When Sc6WN8 [Fmm2] is calculated with r2SCAN meta-GGA, the calculated band gap Eg is 0.95 eV.

We ran r2SCAN meta-GGA on the (10-14) face of rhombohedral barium lead zirconium oxide Ba2PbZrO6 [R-3] and found that its surface energy per unit area is 1.13 J/m^2.

We ran r²SCAN+rVV10 on monoclinic cesium gallium selenide CsGaSe2 [C2/m] and found that its total magnetic moment per atom is 0.00 μB per atom.

Experimentally, Ag2CdSiS4 (Pmn21) has a band gap of 2.56 eV (powder, diffuse reflectance). When Ag2CdSiS4 [P21] is calculated with HSE06 hybrid DFT, the calculated band gap Eg is 2.34 eV.